Calculations on Ba2BiSbO6 (R-3) with HSE yield a density of 7.457 g/cm^3, a mean NN distance of 2.179 Å, a lattice constant a of 6.066 Å, a lattice constant c of 14.70 Å, an average distance between Bi and its 6 nearest neighbours of 2.318 Å and an average distance between Sb and its 6 nearest neighbours of 1.996 Å. Experiment gives it a = 6.057, c = 14.781 Å (diffraction).
Calculations on Y2LuAlS6 (R3) with r²SCAN yield a density of 4.206 g/cm^3, a mean NN distance of 2.523 Å, a lattice constant a of 6.663 Å, a lattice constant c of 17.62 Å and a mean bond length between the Lu site and its 6 nearest neighbours of 2.671 Å.
With r²SCAN, we obtain for AgLa5S8 (F-43m) a density of 4.134 g/cm^3, a mean NN distance of 2.779 Å, a lattice constant a of 11.94 Å and a mean first-shell distance at the La site of 2.878 Å.
With r2SCAN+D3(BJ), we obtain for SnTiZr2S6Se2 (Cm) a density of 4.232 g/cm^3, a mean NN distance of 2.537 Å, a lattice constant a of 24.49 Å, a b of 3.637 Å, a lattice constant c of 6.374 Å and an angle between the a and c axes of the conventional cell of 104.8 degrees.
Calculations on Fe2RuIrSr2Ge4 (C222) with r²SCAN yield a density of 7.691 g/cm^3, a mean NN distance of 2.608 Å, a lattice constant a of 5.815 Å, a b of 11.13 Å, a lattice constant c of 5.811 Å and an average distance between Ru and its 4 nearest neighbours of 2.445 Å.
Calculations on Al5Ta3 (Fmm2) with r²SCAN yield a density of 8.482 g/cm^3, a mean NN distance of 2.780 Å, a lattice constant a of 6.022 Å, a b of 7.414 Å, a lattice constant c of 11.89 Å and a mean bond length between the Ta site and its 12 nearest neighbours of 2.875 Å.
With r²SCAN, we obtain for RhKTe2 (P-3m1) a density of 5.834 g/cm^3, a mean NN distance of 2.901 Å, a lattice constant a of 4.100 Å, a lattice constant c of 7.767 Å and a mean bond length between the K site and its 8 nearest neighbours of 3.599 Å.
Calculations on In3AlAs4 (R3m) with r²SCAN yield a density of 5.156 g/cm^3, a mean NN distance of 2.568 Å, a lattice constant a of 4.241 Å, a lattice constant c of 41.62 Å and a mean bond length between the As site and its 4 nearest neighbours of 2.600 Å.
Calculations on Co2MnAl (P4/mmm) with r²SCAN yield a density of 7.304 g/cm^3, a mean NN distance of 2.453 Å, a lattice constant a of 3.991 Å, a lattice constant c of 2.852 Å and a mean bond length between the Mn site and its 8 nearest neighbours of 2.453 Å.
With HSE, we obtain for NbCsO3 (R3m) a density of 5.887 g/cm^3, a mean NN distance of 2.052 Å, a lattice constant a of 6.002 Å, a lattice constant c of 7.426 Å and a mean bond length between the Cs site and its 12 nearest neighbours of 3.019 Å.
Calculations on HfZnO3 (Amm2) with HSE yield a density of 5.683 g/cm^3, a mean NN distance of 1.956 Å, a lattice constant a of 3.275 Å, a b of 5.739 Å, a lattice constant c of 9.075 Å and a mean bond length between the Hf site and its 4 nearest neighbours of 1.943 Å.
Calculations on CdMgSSe (Pmm2) with r²SCAN yield a density of 4.002 g/cm^3, a mean NN distance of 2.515 Å, a lattice constant a of 4.175 Å, a b of 4.194 Å, a lattice constant c of 5.870 Å and a mean bond length between the Mg site and its 4 nearest neighbours of 2.516 Å.
With HSE, we obtain for FrBaF3 (R3c) a density of 5.376 g/cm^3, a mean NN distance of 2.676 Å, a lattice constant a of 7.166 Å, a lattice constant c of 17.39 Å and an average distance between Ba and its 6 nearest neighbours of 2.581 Å.
With r²SCAN, we obtain for Ni2YP2 (P-3m1) a density of 5.701 g/cm^3, a mean NN distance of 2.328 Å, a lattice constant a of 3.760 Å, a lattice constant c of 6.381 Å and a mean bond length between the Y site and its 6 nearest neighbours of 2.821 Å.
Calculations on WRbF6 (R-3) with r²SCAN yield a density of 4.984 g/cm^3, a mean NN distance of 2.029 Å, a lattice constant a of 7.598 Å, a lattice constant c of 7.664 Å and a mean bond length between the W site and its 6 nearest neighbours of 1.898 Å. Experimentally, WRbF6 (R-3) has a = 7.72 Å (powder X-ray diffraction).
With r²SCAN, we obtain for Al2AuPdTa2 (C2/m) a density of 12.57 g/cm^3, a mean NN distance of 2.673 Å, a lattice constant a of 8.719 Å, a b of 5.164 Å, a lattice constant c of 5.166 Å and an angle between the a and c axes of the conventional cell of 125.2 degrees.
Calculations on AgPd (Pm-3m) with r²SCAN yield a density of 10.99 g/cm^3, a mean NN distance of 2.760 Å, a lattice constant a of 3.188 Å and a mean bond length between the Ag site and its 8 nearest neighbours of 2.760 Å.
Calculations on PdCs2O2 (Cmc2_1) with r²SCAN yield a density of 6.449 g/cm^3, a mean NN distance of 2.441 Å, a lattice constant a of 3.334 Å, a b of 11.46 Å, a lattice constant c of 10.90 Å and a mean first-shell distance at the Cs site of 2.975 Å.
Calculations on AuLaNaP (F-43m) with r²SCAN yield a density of 6.989 g/cm^3, a mean NN distance of 3.110 Å, a lattice constant a of 7.182 Å and a mean bond length between the P site and its 8 nearest neighbours of 3.110 Å.
With r²SCAN, we obtain for ordered Sr2SnSi0.5Ge1.5 (Cm) a density of 4.950 g/cm^3, a mean NN distance of 2.864 Å, a lattice constant a of 7.976 Å, a b of 9.366 Å, a lattice constant c of 7.744 Å and an angle between the a and c axes of the conventional cell of 104.8 degrees.
Calculations on WO2 (Fm-3m) (under biaxial strain of -1% in the (001) plane) with r²SCAN yield a density of 12.16 g/cm^3, a mean NN distance of 2.124 Å, a distance from tungsten to the closest atom in its first coordination shell of 2.124 Å, a largest W–ligand distance in the first coordination shell of 2.124 Å and an out-of-plane strain ε⊥ for the (001) orientation of 2.030 %. Experimentally, unstrained WO2 (P21/c) has a density of 10.8 g/cm³.
With r²SCAN, we obtain for gamma′-AlNi3 (Pm-3m) (-1% axial strain in the [001] direction) a density of 7.709 g/cm^3, a mean NN distance of 2.486 Å, a distance from nickel to the closest atom in its first coordination shell of 2.486 Å, a largest Ni–ligand distance in the first coordination shell of 2.503 Å and a ⟨ε⊥⟩ of 0.384 %. Experimentally, unstrained AlNi3 (Pm-3m) has a density of 7.5 g/cm³.
With HSE, we obtain for Ca2BiSbO6 (C2/m) a density of 6.057 g/cm^3, a mean NN distance of 2.088 Å, a lattice constant a of 9.908 Å, a b of 5.853 Å, a lattice constant c of 5.757 Å and an angle between the a and c axes of the conventional cell of 123.6 degrees.
With HSE, we obtain for AuSrH3 (R3m) (remark: doubtful: two programs disagree under PBEsol) a density of 6.545 g/cm^3 and a lattice constant c of 8.313 Å.
Calculations on CuIr (P4/nmm) with r²SCAN yield a density of 16.38 g/cm^3, a mean NN distance of 2.566 Å, a lattice constant a of 2.717 Å, a lattice constant c of 7.024 Å and a mean bond length between the Ir site and its 13 nearest neighbours of 2.723 Å.
Calculations on cubic perovskite TiBaO3 with r²SCAN yield a density of 6.077 g/cm^3, a mean NN distance of 2.163 Å, a lattice constant a of 3.994 Å and an average distance between Ba and its 12 nearest neighbours of 2.824 Å. As measured, it has a density of 6.017 g/cm³ (cubic, above 393 K) and a = 3.996 Å (cubic perovskite).
With r²SCAN, we obtain for Mg4PbSe5 (Imm2) a density of 4.075 g/cm^3, a mean NN distance of 2.606 Å, a lattice constant a of 4.253 Å, a b of 22.18 Å, a lattice constant c of 6.041 Å and a mean bond length between the Mg site and its 4 nearest neighbours of 2.583 Å.
With r²SCAN, we obtain for InTlAg2I4 (P2/m) a density of 6.194 g/cm^3, a mean NN distance of 3.181 Å, a lattice constant a of 7.824 Å, a b of 4.529 Å, a lattice constant c of 8.306 Å and an angle between the a and c axes of the conventional cell of 108.3 degrees.
Calculations on Al4NPAs2 (I-4) with r²SCAN yield a density of 3.428 g/cm^3, a mean NN distance of 2.127 Å, a lattice constant a of 5.308 Å, a lattice constant c of 10.41 Å and a mean first-shell distance at the Al site of 1.954 Å.
With GGA-PBEsol, we obtain for RhYH6 (R-3m) a density of 5.208 g/cm^3, a mean NN distance of 1.735 Å, a lattice constant a of 4.388 Å, a lattice constant c of 11.35 Å and a mean bond length between the Y site and its 12 nearest neighbours of 2.410 Å.
With r²SCAN, we obtain for Sr2Mg4Pt2SnPb (Amm2) a density of 6.562 g/cm^3, a mean NN distance of 2.835 Å, a lattice constant a of 6.466 Å, a b of 6.465 Å, a lattice constant c of 11.97 Å and an average distance between Sn and its 5 nearest neighbours of 2.895 Å.
Calculations on half-Heusler TiPtGe (F-43m) (-1% uniaxial strain along [001]) with HSE yield a density of 10.07 g/cm^3, a mean NN distance of 2.566 Å, a distance from platinum to the closest atom in its first coordination shell of 2.566 Å, a largest Pt–ligand distance in the first coordination shell of 2.566 Å and a ⟨ε⊥⟩ of 0.376 %.